When Ca2GeCrO5 in Cm, No. 8 is calculated with r2SCAN, the magnetization M is 0.15 μB/atom.

When NiCrP in P-62m, No. 189 is calculated with PBEsol (remark: doubtful), the magnetization M is 0.28 μB/atom. Measurements on NiCrP (Pnma) find a net moment of 0.272 μB/atom (with 9.7% by weight of a second NiCrP phase, at 4.2 K, from an Arrott plot of magnetisation, on a polycrystal).

We ran PBEsol on HfCr3N4 in Cmmm, No. 65 and found that its magnetization M is 0.96 μB/atom.

We ran PBE on Li2VO3 in Cc (spins alternating (001) planes) and found that its magnetization M is 0.00 μB/atom.

When BiRuO3 in R3m, No. 160 is calculated with PBE, the magnetization M is 0.18 μB/atom.

When α-MnSO4 (+1.6% axial strain in the [010] direction) is calculated with PBE, the magnetization M is 0.83 μB/atom.

When MnCo3 in P-6m2, No. 187 is calculated with r2SCAN, the magnetization M is 2.20 μB/atom. Experimentally, Co0.75Mn0.25 (alloy, Fm-3m) has a saturation moment per atom of 0.5 μB (magnetisation).

When CrRuCN in R3m, No. 160 (in the unit cell of CrMoCN) is calculated with PBE, the magnetization M is 0.35 μB/atom.